DFT results

| Compound | Space group | Case | Method | Remark | Result | lab value |
|---|---|---|---|---|---|---|
| In3Te2S | - | 2D sheet | DFT (PBEsol) | - | mean distance to the nearest neighbour 2.626 Å; height between the outermost atoms 5.741 Å; lattice constant a 7.126 Å; mean distance from Te to its 3 nearest neighbours 2.824 Å; mean distance from S to its 3 nearest neighbours 2.527 Å | - |
| GaAlSb2 | Cm | neutral Al-on-Ga antisite (site 1 of 3), 36-atom cell, from the pure elements | DFT (PBE) | doubtful: it includes the strain energy of another functional's geometry | formation energy -0.05 eV | - |
| Pt2Rh | P-3m1, #164 | Au_Rh, biaxially strained by +1.5% in the (0001) plane ({111} in cubic notation), substituted fraction 1/9 | DFT (PBE) | doubtful: the average over energy may be far from the value at the Fermi level itself, and can even change the other way | density of states within about 0.4 eV of the Fermi level 1.660 states/eV per atom | - |
| orthorhombic germanium selenide | - | 2D sheet, 3 layers thick | rev-vdW-DF2 | - | electron affinity 3.82 eV | GeSe (Pnma): electron affinity 4.27 eV (ionisation energy less the band gap) |
| (11-20)-oriented Al2BAs3 surface | P3m1, #156 | 5.7 Å thick film | DFT (PBE) | doubtful: it includes the strain energy of another functional's geometry | surface energy 0.49 J/m² | - |
| KMnBi | P4/nmm | neutral Bi-on-Mn antisite, 24-atom cell, from the pure elements | optB88-vdW | doubtful: it includes the strain energy of another functional's geometry | formation energy 0.53 eV | - |
| (11-20)-oriented In3P2As surface | P3m1, #156 | 4.3 Å thick film | HSE06@PBE | - | calculated band gap 2.34 eV | - |
| CoSbO4 | Imma, #74 | - | HSE03 | - | calculated band gap 3.35 eV | - |
| CaCdBi4O12 | Pm | - | HSE06@PBE | - | calculated band gap 1.04 eV | - |
| (0001)-oriented β-silicon nitride surface | P63/m, #176 | 5.8 Å thick film | MACE-MPA-0+D3(BJ) (machine-learned potential) | - | surface energy 3.00 J/m² | Si3N4 (phase not stated): mean surface energy 1.8 J/m² (powder, clean, not oxidised) |
| SnSi4GeN8 | Pm | - | PET-OMat-S+D3(BJ) (machine-learned potential) | - | bulk modulus 184 GPa | - |
| AlTiO3 | R-3, #148 | Sn_Ti, substituted fraction x = 1/8 | DFT (PBE) | - | substitution energy 4.87 eV | - |